First-principles data

* SrMnO3 in Pm-3m: r2SCAN+U computed least direct gap 0.83 eV, computed band gap with spin-orbit coupling 0.82 eV [lab value: SrMnO3 (4H hexagonal perovskite, P63/mmc): band gap = 2.5 eV (film, UV-Vis transmission)]
* MgCdGeO₄ in #91, carriers: electrons: HSE06 with spin-orbit coupling where it matters electron effective mass 0.30 m_e
* bismuth selenochloride in #62: r2SCAN+rVV10 volume 27.9 Å³/atom
* beta-hafnium molybdate in #15: r2SCAN formation energy -2.55 eV/atom
* Li₂InGaTe₄ in #82: r2SCAN+rVV10 magnetic moment 0.00 μB/atom
* NaBiCl4 in P21212: an optimally tuned hybrid (PBE-based) tuned share of exact exchange at short range 38.8 %, spread of the Wannier function that it's tuned on 1.34 Å²
* alpha-beryllium nitride: r2SCAN volume 6.7 Å³/atom [lab value: volume = 6.75 Å³/atom (diffraction)]
* CuAl₄As₃TeSe in #44: HSE06 computed band gap 1.35 eV
* half-Heusler NbRuSb in #216: r2SCAN formation energy -0.53 eV/atom
* MgZnTi2O6 in R3: r2SCAN density 4.55 g/cm³, energy above competing phases 4 meV/atom, cohesive energy 5.91 eV/atom
* Cu₂ZnGe₅P₈ in #81: r2SCAN+rVV10 bulk modulus 92 GPa
* lanthanum antimonide in #187: r2SCAN volume 36.0 Å³/atom [lab value: LaSb (Fm-3m): volume = 34.35 Å³/atom (diffraction)]